Simulation summary

Formula & Space group & System & Theory & Remark & Result & observed \\
\hline
K1 La2 O6 Ta1 & R3 & K-site Ba, 1 in 4 & DD-r2SCANH & - & calculated maximum gap around the Fermi energy 3.964 eV; calculated E$_{LUMO}$ − E$_{HOMO}$ 1.822 eV; net spin magnetic moment per cell 1 μ_B; maximum atom-resolved spin moment 0.457 μ_B & - \\
SrSc2O4 & Fd-3m & Hg substituting for Sc, 1 in 8 & DFT-HSE06 & - & calculated maximum gap around the Fermi energy 2.243 eV; calculated E$_{LUMO}$ − E$_{HOMO}$ 1.196 eV; net spin magnetic moment per cell 1 μ_B; maximum atom-resolved spin moment 0.222 μ_B & - \\
As5 Ga6 P1 & P31m & As-site S (site 2 of 2), 1 in 15 & PBEsol+D3(BJ) & - & calculated maximum gap around the Fermi energy 0.476 eV; calculated E$_{LUMO}$ − E$_{HOMO}$ 0.000 eV & - \\
pyrite-type ZnO$_2$ & - & Zn-site Ir, 1 in 8 & DFT-PBEsol & - & calculated maximum gap around the Fermi energy 0.270 eV; calculated E$_{LUMO}$ − E$_{HOMO}$ 0.000 eV & ZnO2 (Pa-3): band gap 4.5 eV (nanostructure, optical measurement) \\
Bi2 O6 Sr1 & P$\bar{3}$1m & Bi-site Ge, 1 in 6 & DFT-PBEsol & - & calculated maximum gap around the Fermi energy 1.196 eV; calculated E$_{LUMO}$ − E$_{HOMO}$ 0.000 eV & undoped Bi2 O6 Sr1 (PbSb2O6 type, P-31m): band gap 1.93 eV \\
GaAl7P7As & Cm & neutral Li interstitial, 32-atom cell & vdW-DF3-opt1 & - & calculated maximum gap around the Fermi energy 1.428 eV; calculated E$_{LUMO}$ − E$_{HOMO}$ 0.000 eV & - \\
ScGa3Al2N6 & P-4m2 & neutral Ga-on-Al antisite, 48-atom cell & DFT-HSE06 & - & calculated maximum gap around the Fermi energy 3.597 eV; calculated E$_{LUMO}$ − E$_{HOMO}$ 3.597 eV & - \\
Al1 Cl1 S1 & C2/m & S-site Se, 1 in 12 & HSE06+D3(BJ) & - & calculated maximum gap around the Fermi energy 4.826 eV; calculated E$_{LUMO}$ − E$_{HOMO}$ 4.826 eV & - \\
MgAl2O4 & Cmcm & S substituting for O (next to 4 Al), 4.17% S & evGW0@PBEsol & - & calculated maximum gap around the Fermi energy 7.101 eV; calculated E$_{LUMO}$ − E$_{HOMO}$ 7.101 eV & - \\
Al2 As3 In1 & P1 & In-site Cd (site 2 of 2), 1 in 4 & DFT-HSE06 & - & calculated maximum gap around the Fermi energy 1.401 eV; calculated E$_{LUMO}$ − E$_{HOMO}$ 0.000 eV & - \\
Sc3InN4 & Cmmm & neutral N vacancy (site 1 of 4), 32-atom cell & DFT-HSE06 & - & calculated maximum gap around the Fermi energy 1.159 eV; calculated E$_{LUMO}$ − E$_{HOMO}$ 0.000 eV & - \\
Li1 Na1 Te2 Zn1 & P3m1 & Na-site Hg, 1 in 9 & DFT-HSE06 & doubtful & calculated maximum gap around the Fermi energy 0.466 eV; net spin magnetic moment per cell 1 μ_B; maximum atom-resolved spin moment 0.326 μ_B & - \\
KMnCl3 & I4/mcm & - & PBEsol0 & - & calculated maximum gap around the Fermi energy 5.969 eV; calculated E$_{LUMO}$ − E$_{HOMO}$ 5.969 eV; maximum atom-resolved spin moment 4.529 μ_B & KMnCl3 (β, Pnma): ordered moment 3.78 μB (for Mn, spiral magnetic structure) \\
Ga1 Ir1 Mg1 Ti1 & F$\bar{4}$3m & Ti-site Nb, 1 in 16 & DFT-HSE06 & - & calculated maximum gap around the Fermi energy 1.590 eV; calculated E$_{LUMO}$ − E$_{HOMO}$ 0.000 eV & - \\
ordered CuGaS$_{1.5}$Te$_{0.5}$ & C2 & Ga-site Zn, 1 in 8 & DFT (LDA) & - & calculated maximum gap around the Fermi energy 0.540 eV; calculated E$_{LUMO}$ − E$_{HOMO}$ 0.000 eV & - \\
In2Al2As3Sb & P3m1 & Bi substituting for Sb, 1 in 4 & DFT-HSE06 & - & calculated maximum gap around the Fermi energy 0.734 eV; calculated E$_{LUMO}$ − E$_{HOMO}$ 0.734 eV & - \\